Simulation summary

We ran r2SCAN+D3(BJ) on Ta3MoSe8 [Imm2] (+1% uniaxial strain along [100], other dimensions held) and found that its average nearest-neighbor distance is 2.573 Å, its minimum first-shell coordination distance d_min of Mo is 2.553 Å and its first-shell Mo bond distance (max.) is 2.559 Å.
When Cs2PbZn2S4 [C2/m] is calculated with r2SCAN-L, the cell volume per atom is 28 Å³/atom.
We ran r2SCAN-L on A15 Ti₃Ir [#223] (+0.75% [110] uniaxial strain) and found that its strain-induced change in total energy is -1.788 meV/atom and its σ_uniaxial (tensile > 0) is -0.454 GPa.
We ran PBEsol on CdAs₂ (cadmium diarsenide) [#98] and found that its cell volume per atom is 25 Å³/atom.
We ran HSE06 on HgGaSe₂ [#140] (at p = 6 GPa) and found that its calculated band gap is 0.0 eV.
When Ba₃ScPt₄ [#123] is calculated with PBEsol, the formation enthalpy is -0.7 eV/atom.
When FeIr₄Mg₃ [#123] is calculated with r2SCAN, the N(E) within ~0.2 eV of EF is 0.598 states/eV per atom, the spin polarization near the Fermi level is 22.19 %, the Hill-averaged shear modulus GH is 90.72 GPa, the E_VRH is 232.5 GPa, the C11 is 321.0 GPa and the C12 is 82.76 GPa.
When RbMnPO₄ [#4] is calculated with r2SCAN, the largest on-site spin moment is 4.530 μ_B. Experimentally, it has an ordered moment of 4.21 μB (for Mn, 2 K, neutron powder diffraction).
We ran PBEsol on Hf₃FeCo₂ [#164] and found that its lattice constant a is 4.413 Å, its lattice parameter c is 10.80 Å, its density is 12.93 g/cm^3 and its average nearest-neighbor distance is 2.693 Å.
We ran PBEsol on Li₂WF₆ [#163] (remark: doubtful: the average over energy may be far from the value at the Fermi level itself, and can even change the other way) and found that its N(E) within ~0.4 eV of EF is 0.923 states/eV per atom.
We ran r2SCAN+D3(BJ) on Sn3S2Se2Te2 [P3m1] and found that its N(E) within ~0.2 eV of EF is 0.213 states/eV per atom.
We ran M06-SX on SnMo₃Se₂Te₆ [#156] and found that its N(E) within ~0.4 eV of EF is 0.139 states/eV per atom.
When C2H2N2S2 [Pbca] (at 1.5 GPa) is calculated with CHGNet 0.3.0+D3(BJ) (machine-learned potential) (remark: doubtful: it relaxed to a cell whose proportions differ from the given one's by over 8%), the cell volume per atom is 11 Å³/atom. Experiment gives C2H2N2S2 (Pbca) at ambient pressure a volume of 14.53 Å³/atom (296 K, diffraction).
When CuSc2AlO5 [P3m1] is calculated with BEEF-vdW (remark: doubtful: it relaxed to a cell whose proportions differ from the given one's by over 8%), the calculated direct gap Eg,dir is 0.173 eV.
When Be₈ZrTa₃ [#69] is calculated with LDA (remark: doubtful: it includes the strain energy of another functional's geometry), the formation enthalpy is -0.2 eV/atom.
When Sc₂In₂C [#166] is calculated with r2SCAN+SOC, the formation enthalpy is -0.6 eV/atom.
When CF₅NS₂ [#2] is calculated with r2SCAN+D3(BJ), the cell volume per atom is 14 Å³/atom. Experimentally, CF5NS2 (P-1) has a volume of 15.72 Å³/atom (diffraction).
We ran HSE03 on XeF₂ (xenon difluoride) [#225] (remark: doubtful: it includes the strain energy of another functional's geometry) and found that its total-energy difference E − E_I4/mmm is 1160 meV/atom.
We ran TM on CaPb4Te5 [I4/m] and found that its hole effective mass (harmonic mean over directions) is 0.209 m0 and its median optical excitation energy is 2.432 eV.
When MnGeO₄ [#12] is calculated with PBEsol+SOC (remark: doubtful), the CBM effective mass is 0.96 m0.
We ran SCAN+rVV10 on Sn₂HfF₈ [#12] (ε_biax = +1.5% in the (001) plane) (remark: doubtful: it relaxed to a cell whose proportions differ from the given one's by over 8%) and found that its strain-induced change in total energy is 0.958 meV/atom and its half-trace of the in-plane stress tensor (compression negative) is 0.809 GPa.
We ran PBEsol on Pd₉Ni₂Au [#123] (at p = 3 GPa) and found that its cell volume per atom is 14 Å³/atom.
We ran r2SCAN+D3(BJ) on Hf₅SSe₉ [#156] and found that its formation enthalpy is -1.6 eV/atom.
We ran PET-OMat-S (machine-learned potential) on K₃Ag₂AuAs₂ [#12] (ε_biax = +1.2% in the (001) plane) and found that its strain-induced change in total energy is 0.781 meV/atom and its half-trace of the in-plane stress tensor (compression negative) is 0.351 GPa.